{"compound": "RbFeSiO4", "space_group": "#8", "method": "r²SCAN+U", "largest atomic moment [μB]": 3.80, "magnetisation [T]": 0.00, "lead of parallel spins over the best other order [meV per magnetic atom]": -13.3}
{"compound": "LiNbO3-type LiReO3", "method": "r²SCAN+rVV10", "largest atomic moment [μB]": 0.63, "magnetisation [T]": 0.00, "size of the spin polarisation at Fermi level [%]": 0.0, "lead of parallel spins over the best other order [meV per magnetic atom]": -38}
{"compound": "CoMoO(PO4)", "space_group": "Pnma", "method": "r²SCAN+U", "largest atomic moment [μB]": 2.59, "magnetisation [T]": 0.00, "lead of parallel spins over the best other order [meV per magnetic atom]": -37}
{"compound": "Na8Fe3S8", "space_group": "#5", "method": "r²SCAN", "largest atomic moment [μB]": 3.45, "magnetisation [T]": 0.11}
{"compound": "Li3BiCuO5", "space_group": "P-1", "method": "r²SCAN", "largest atomic moment [μB]": 0.66, "magnetisation [T]": 0.00, "lead of parallel spins over the best other order [meV per magnetic atom]": -3}
{"compound": "MnAlSi", "space_group": "#129", "method": "PBE", "largest atomic moment [μB]": 1.62, "magnetisation [T]": 0.46, "size of the spin polarisation at Fermi level [%]": 60, "lead of parallel spins over the best other order [meV per magnetic atom]": 4}
{"compound": "LiMnPdSi", "space_group": "#216", "method": "r²SCAN", "largest atomic moment [μB]": 3.90, "magnetisation [T]": 0.90, "size of the spin polarisation at Fermi level [%]": 37, "lead of parallel spins over the best other order [meV per magnetic atom]": 32.6}
{"compound": "BaMoO3", "space_group": "#225", "method": "r²SCAN+U", "largest atomic moment [μB]": 1.63, "magnetisation [T]": 0.17, "lead of parallel spins over the best other order [meV per magnetic atom]": 16}
{"compound": "ZnMnWBr7", "space_group": "C2/m", "method": "r²SCAN+U+rVV10", "remark": "the magnetic order is undecided", "largest atomic moment [μB]": 4.54, "magnetisation [T]": 0.20, "lead of parallel spins over the best other order [meV per magnetic atom]": -135.7}
{"compound": "Tl2AlCrF6", "space_group": "I4/mmm", "method": "r²SCAN+U", "largest atomic moment [μB]": 3.48, "magnetisation [T]": 0.00, "lead of parallel spins over the best other order [meV per magnetic atom]": -20}
{"compound": "gadolinium orthoborate (GdBO3)", "space_group": "#14", "measured": "GdBO3 (C2/c): saturation moment per atom 1.32 μB (powder, 2 K, magnetisation saturated in 9 T)", "method": "PBE", "largest atomic moment [μB]": 6.79, "magnetisation [T]": 0.00, "lead of parallel spins over the best other order [meV per magnetic atom]": -2.7}
{"compound": "SrCoMnThO6", "space_group": "#2", "method": "r²SCAN", "largest atomic moment [μB]": 2.66, "magnetisation [T]": 0.60, "lead of parallel spins over the best other order [meV per magnetic atom]": 6}
{"compound": "Bi2MnAlO6", "space_group": "#7", "method": "r²SCAN+U+rVV10", "remark": "the magnetic order is undecided", "largest atomic moment [μB]": 3.34, "magnetisation [T]": 0.40, "lead of parallel spins over the best other order [meV per magnetic atom]": 0.0}
{"compound": "TiNiSi-type MnNiSi", "measured": "saturation moment per atom 0.773 μB (300 K, at 20 kOe)", "method": "r²SCAN", "largest atomic moment [μB]": 3.15, "magnetisation [T]": 0.99, "size of the spin polarisation at Fermi level [%]": 10, "lead of parallel spins over the best other order [meV per magnetic atom]": 54.9}
{"compound": "LiFeCl4", "space_group": "#14", "method": "r²SCAN+U+rVV10", "largest atomic moment [μB]": 4.01, "magnetisation [T]": 0.00, "lead of parallel spins over the best other order [meV per magnetic atom]": -70}
{"compound": "Y3Mn2CoSi3", "space_group": "P4/nmm", "method": "r²SCAN", "largest atomic moment [μB]": 3.57, "magnetisation [T]": 0.03, "size of the spin polarisation at Fermi level [%]": 3, "lead of parallel spins over the best other order [meV per magnetic atom]": -139}